DFT results

According to DFT-r2SCAN, Fe2AlC (iron aluminum carbide) [#194] has a maximum local magnetic moment of 1.61 Bohr magnetons, a μ_0M of 0.00 T, a magnitude of the spin polarisation P at the Fermi energy of 0.00 % and an E(lowest non-FM order) − E(FM) of -58 meV per magnetic atom.
At the DFT-r2SCAN level, Co3Rh4Sb (cobalt rhodium antimonide) [#123] shows a maximum local magnetic moment of 2.37 Bohr magnetons, a μ_0M of 0.36 T, a magnitude of the spin polarisation P at the Fermi energy of 40 % and an E(lowest non-FM order) − E(FM) of -14.7 meV per magnetic atom.
According to DFT-r2SCAN, Lu2Ta5V3Fe20 [I-4m2] has a maximum local magnetic moment of 2.55 Bohr magnetons, a μ_0M of 1.02 T and a magnitude of the spin polarisation P at the Fermi energy of 7 %.
At the r2SCAN+U level, YMnO2(BO3) [#143] shows a maximum local magnetic moment of 2.79 Bohr magnetons, a μ_0M of 0.00 T and an E(lowest non-FM order) − E(FM) of -8 meV per magnetic atom.
According to DFT-r2SCAN, CoRhGe (cobalt rhodium germanide) [#62] has a maximum local magnetic moment of 1.30 Bohr magnetons, a μ_0M of 0.45 T, a magnitude of the spin polarisation P at the Fermi energy of 67 % and an E(lowest non-FM order) − E(FM) of 12 meV per magnetic atom.
According to DFT-r2SCAN, MoFe3Au3ZnSn [P4mm] (remark: the magnetic order is undecided) has a maximum local magnetic moment of 3.12 Bohr magnetons, a μ_0M of 0.66 T, a magnitude of the spin polarisation P at the Fermi energy of 25 % and an E(lowest non-FM order) − E(FM) of 0.0 meV per magnetic atom.
According to r2SCAN+U, Ru2VO4F2 [#7] (remark: the magnetic order is undecided) has a maximum local magnetic moment of 1.58 Bohr magnetons, a μ_0M of 0.00 T, a magnitude of the spin polarisation P at the Fermi energy of 0.00 % and an E(lowest non-FM order) − E(FM) of -3 meV per magnetic atom.
According to DFT-r2SCAN, YMn3O5 (yttrium manganese oxide) [#160] has a maximum local magnetic moment of 3.93 Bohr magnetons and a μ_0M of 0.00 T.
According to r2SCAN+U, FeSc2GaO6 (iron scandium gallium oxide) [#73] has a maximum local magnetic moment of 3.98 Bohr magnetons, a μ_0M of 0.00 T and an E(lowest non-FM order) − E(FM) of -9.5 meV per magnetic atom.
At the DFT-r2SCAN level, the Nb-Fe-Zn compound Nb2Fe3Zn [#194] shows a maximum local magnetic moment of 2.39 Bohr magnetons, a μ_0M of 0.00 T, a magnitude of the spin polarisation P at the Fermi energy of 0.00 % and an E(lowest non-FM order) − E(FM) of -57 meV per magnetic atom.
According to r2SCAN+U, tetragonal potassium chromium trifluoride has a maximum local magnetic moment of 3.10 Bohr magnetons, a μ_0M of 0.00 T and an E(lowest non-FM order) − E(FM) of -3 meV per magnetic atom. In the lab, KCrF3 (C2/m) shows an ordered moment of 3.34 μB (for Cr, at 10 K, by neutron diffraction, on a polycrystal).
According to DFT-r2SCAN, FeNi3Ge4 [R3] has a maximum local magnetic moment of 1.88 Bohr magnetons, a μ_0M of 0.00 T, a magnitude of the spin polarisation P at the Fermi energy of 0.00 % and an E(lowest non-FM order) − E(FM) of -7 meV per magnetic atom.
According to DFT-r2SCAN, the Fe-Ni-Au compound FeNi2Au [#123] has a maximum local magnetic moment of 3.35 Bohr magnetons, a μ_0M of 1.09 T, a magnitude of the spin polarisation P at the Fermi energy of 61 % and an E(lowest non-FM order) − E(FM) of 28 meV per magnetic atom.
According to r2SCAN+U, Zn3Mn5O8 (zinc manganese oxide) [#186] has a maximum local magnetic moment of 4.02 Bohr magnetons, a μ_0M of 0.00 T and an E(lowest non-FM order) − E(FM) of -96 meV per magnetic atom.
According to DFT-r2SCAN, CrMn3Al2B4 [Pmm2] has a maximum local magnetic moment of 2.09 Bohr magnetons, a μ_0M of 0.00 T, a magnitude of the spin polarisation P at the Fermi energy of 0.00 % and an E(lowest non-FM order) − E(FM) of -58 meV per magnetic atom.
According to DFT-r2SCAN, PrCo3Cu2 [P6/mmm] (remark: 4f moments left out) has a maximum local magnetic moment of 1.75 Bohr magnetons, a μ_0M of 0.00 T, a magnitude of the spin polarisation P at the Fermi energy of 0.00 % and an E(lowest non-FM order) − E(FM) of -34 meV per magnetic atom.
At the DFT-r2SCAN level, CaMn3Ge (calcium manganese germanide) [#51] shows a maximum local magnetic moment of 3.94 Bohr magnetons, a μ_0M of 0.00 T, a magnitude of the spin polarisation P at the Fermi energy of 0.00 % and an E(lowest non-FM order) − E(FM) of -253 meV per magnetic atom.
According to r2SCAN+rVV10, ScTi3Sb4 (scandium titanium antimonide) [#146] (remark: the magnetic order is undecided) has a maximum local magnetic moment of 0.21 Bohr magnetons, a μ_0M of 0.00 T, a magnitude of the spin polarisation P at the Fermi energy of 0.00 % and an E(lowest non-FM order) − E(FM) of -1 meV per magnetic atom.
According to r2SCAN+U, Ni2ZrO4 [P-4m2] has a maximum local magnetic moment of 1.65 Bohr magnetons, a μ_0M of 0.00 T and an E(lowest non-FM order) − E(FM) of -109 meV per magnetic atom.
According to DFT-r2SCAN, Bi2Tc2O7 (bismuth technetium oxide) [#122] has a maximum local magnetic moment of 1.58 Bohr magnetons, a μ_0M of 0.00 T and an E(lowest non-FM order) − E(FM) of -138.1 meV per magnetic atom.
According to DFT-r2SCAN, Ti4O3N [Pm-3m] has a maximum local magnetic moment of 0.71 Bohr magnetons, a μ_0M of 0.04 T and a magnitude of the spin polarisation P at the Fermi energy of 1 %.
At the DFT-r2SCAN level, Li6TiSi [Pmmn] (remark: the magnetic order is undecided) shows a maximum local magnetic moment of 0.11 Bohr magnetons, a μ_0M of 0.01 T and a magnitude of the spin polarisation P at the Fermi energy of 1 %.
According to DFT-r2SCAN, V2GaN (vanadium gallium nitride) [#194] has a maximum local magnetic moment of 0.81 Bohr magnetons, a μ_0M of 0.00 T, a magnitude of the spin polarisation P at the Fermi energy of 0.00 % and an E(lowest non-FM order) − E(FM) of -10.4 meV per magnetic atom.
At the r2SCAN+U level, NiAs2O4 [#135] shows a maximum local magnetic moment of 1.70 Bohr magnetons, a μ_0M of 0.00 T and an E(lowest non-FM order) − E(FM) of -7 meV per magnetic atom.
At the DFT-PBEsol level, the Sc-Ti-Co-Pd compound ScTi4Co3Pd12 [#160] (remark: the magnetic order is undecided) shows a maximum local magnetic moment of 1.11 Bohr magnetons, a μ_0M of 0.12 T, a magnitude of the spin polarisation P at the Fermi energy of 78 % and an E(lowest non-FM order) − E(FM) of 3 meV per magnetic atom.
At the r2SCAN+rVV10 level, Bi2MnHfS6 (bismuth manganese hafnium sulfide) [#12] shows a maximum local magnetic moment of 4.33 Bohr magnetons, a μ_0M of 0.00 T and an E(lowest non-FM order) − E(FM) of -12 meV per magnetic atom.
At the r2SCAN+U+rVV10 level, Mn7OF12 [#81] shows a maximum local magnetic moment of 4.08 Bohr magnetons and a μ_0M of 0.00 T.
At the r2SCAN+rVV10 level, NiGaTe2 (nickel gallium telluride) [#7] shows a maximum local magnetic moment of 0.94 Bohr magnetons, a μ_0M of 0.00 T and a magnitude of the spin polarisation P at the Fermi energy of 0.00 %.
At the DFT-r2SCAN level, TaNb2O5 (tantalum niobium oxide) [#2] (remark: the magnetic order is undecided) shows a maximum local magnetic moment of 0.07 Bohr magnetons, a μ_0M of 0.02 T and a magnitude of the spin polarisation P at the Fermi energy of 6 %.
According to DFT-r2SCAN, MgNiCr4S8 (magnesium nickel chromium sulfide) [#119] has a maximum local magnetic moment of 2.73 Bohr magnetons, a μ_0M of 0.46 T and an E(lowest non-FM order) − E(FM) of -65 meV per magnetic atom.
According to DFT-r2SCAN, TaMoO4 (tantalum molybdenum oxide) [#13] has a maximum local magnetic moment of 1.52 Bohr magnetons, a μ_0M of 0.00 T and an E(lowest non-FM order) − E(FM) of -173 meV per magnetic atom.
According to DFT-r2SCAN, Lu3Fe2Si2As [#63] has a maximum local magnetic moment of 2.49 Bohr magnetons, a μ_0M of 0.00 T, a magnitude of the spin polarisation P at the Fermi energy of 0.00 % and an E(lowest non-FM order) − E(FM) of -20 meV per magnetic atom.